DFT results

formula & space group & case & functional & remark & result & experimental value \\
\hline
CsAlTe3 & P21/c & - & HSE06 & - & calculated min. direct gap 2.23 eV & - \\
monoclinic As2Se3 & - & - & r²SCAN+rVV10 & - & bulk modulus B_0 21 GPa & As2Se3 (amorphous): bulk modulus 14 GPa \\
Ba7La16Cu4Pt4VO40 & C2 & - & r²SCAN+U & the magnetic order is undecided & site magnetic moment (max.) 2.10 μB; saturation magnetisation μ_0M_s 0.01 T; energy by which FM order is favored over the best competing order -15 meV per magnetic atom & - \\
triclinic Cs8Mg3Cd(SeO4)8·24H2O & P-1 & - & HSE06 & - & calculated E_g 6.10 eV & - \\
MnP-type NiSi & Pnma & (111) surface & RPBE & on (111), with the saddle 0.12 eV below the gas & dissociative adsorption barrier of gas-phase H2 (RPBE) 0.00 eV & - \\
orthorhombic SrCaSi3 (010) & Cmcm & - & r2SCAN & - & specific surface energy 0.60 J/m2 & - \\
CsGeTaS5 & P-1 & - & r²SCAN+rVV10 & - & volumetric mass density 4.38 g cm⁻³; decomposition energy (negative if stable) -21 meV/atom; atomisation energy per atom 4.60 eV atom⁻¹ & density 4.363 g/cm³ (triclinic, calculated from X-ray cell) \\
TiAl2Si & I-4m2 & - & r2SCAN & - & bulk modulus B_0 127 GPa & - \\
rhombohedral CdInSbTe & R3m & - & r²SCAN+rVV10 & - & lowest formation energy of an A_B + B_A antisite defect pair 0.44 eV & - \\
tetragonal WBe8Sn3Si4As16 & I-4 & - & r2SCAN & - & average volume per atom 20.4 Å³/atom & - \\
triclinic Ag16Ga15AlSe24S8 (1-11) & P1 & - & r2SCAN & perhaps lowered by a distortion & specific surface energy 0.53 J/m2 & - \\
calcium-ferrite-type CaGa2O4 & Pnma & - & r²SCAN+rVV10 & - & average volume per atom 10.2 Å³/atom & CaGa2O4 (P21/c): volume 13.29 Å³/atom (diffraction) \\
Sr2LaBiO6 & P21/c & - & HSE06 & - & average volume per atom 15.8 Å³/atom & - \\
monoclinic SiPN3 & P21 & - & HSE06 & - & magnetization M 0.00 μ_B/atom & - \\
tetragonal Cu8Be15InGa8Te32 & P-4 & - & HSEsol & - & calculated E_g 0.00 eV & - \\
PrScO3 & Pnma & - & HSE06 & 4f levels left out & calculated E_g 6.10 eV & band gap 4.74 eV \\